{"compound": "Ir2CuZn", "space_group": "P4mm", "system": "-1.5% uniaxial strain along [100]", "method": "optB88-vdW", "electronic DOS in a window of about ±0.2 eV centered on the Fermi energy [states/eV per atom]": 0.702, "mean magnitude of the group velocity on the Fermi surface [10⁵ m/s]": 3.588, "strain energy per atom [meV atom⁻¹]": 2.692, "tension-positive uniaxial stress [GPa]": -4.396}
{"compound": "Ca3PdAg2", "space_group": "P4/mmm, No. 123", "method": "TM", "ΔEf [eV/atom]": -0.29}
{"compound": "Ti2Zr2GeSi", "space_group": "P4mm, No. 99", "method": "MACE-MPA-0 (machine-learned potential)", "elastic stiffness coefficient c44 [GPa]": 56.54, "Hill-averaged Poisson ratio": 0.305}
{"compound": "layered LiCoO2", "space_group": "R-3m, No. 166", "system": "+1.2% uniaxial strain along [1-100]", "experimental value": "unstrained LiCoO2 (R-3m): thermal conductivity = 4 W/(m K) (polycrystal, 280 K, steady-state)", "method": "r²SCAN", "lowest zone-center optical phonon frequency (negative if imaginary) [1/cm]": 233.9, "average κL at room temperature [W/(m·K)]": 29.97, "κ_lat ⊥ c at room temperature [W/(m·K)]": 40.97, "c-axis phonon thermal conductivity κph at room temperature [W/(m·K)]": 7.968, "average lattice thermal conductivity of the isotopically pure crystal at room temperature [W/(m·K)]": 30.61}
{"compound": "TiMo6", "space_group": "R-3m, No. 166", "method": "r²SCAN", "mass density [g/cc]": 9.477, "average nearest-neighbor distance [Å]": 2.692, "unit-cell parameter a [Å]": 4.448, "c-axis lattice parameter [Å]": 19.13, "average nearest-neighbor distance at the 8-coordinate Ti site [Å]": 2.741}
{"compound": "HfSH2", "space_group": "R3m, No. 160", "system": "on the lattice of HfSeH2", "method": "r²SCAN", "remark": "without LO-TO splitting", "highest Γ-point phonon frequency [1/cm]": 1382}
{"compound": "Hf5Se", "space_group": "C2/m", "system": "on the lattice of Hf5Te", "method": "MACE-MPA-0 (machine-learned potential)", "remark": "doubtful: it relaxed to a cell whose proportions differ from the given one's by over 8%; without LO-TO splitting", "highest Γ-point phonon frequency [1/cm]": 110}
{"compound": "Zn2SnTeSe3", "space_group": "Cm, No. 8", "method": "r²SCAN", "ΔEf [eV/atom]": -0.57}
{"compound": "Cs3AgMoWO8", "space_group": "P3m1, No. 156", "method": "r²SCAN", "average volume per atom [Å³ per atom]": 20.5}
{"compound": "ordered Mo0.5W0.5Al2", "space_group": "Cmmm, No. 65", "method": "PET-MAD-S 1.6 (machine-learned potential)", "average volume per atom [Å³ per atom]": 15.0}
{"compound": "La2CrMoO8", "space_group": "C2, No. 5", "system": "+1% uniaxial strain along [001]", "method": "HSE", "remark": "doubtful", "strain energy per atom [meV atom⁻¹]": 0.241, "tension-positive uniaxial stress [GPa]": 0.702}
{"compound": "LaAlO3", "space_group": "Imma, No. 74", "experimental value": "LaAlO3 (Pm-3m): volume = 11.08 Å³/atom (diffraction)", "method": "HSE", "average volume per atom [Å³ per atom]": 10.8}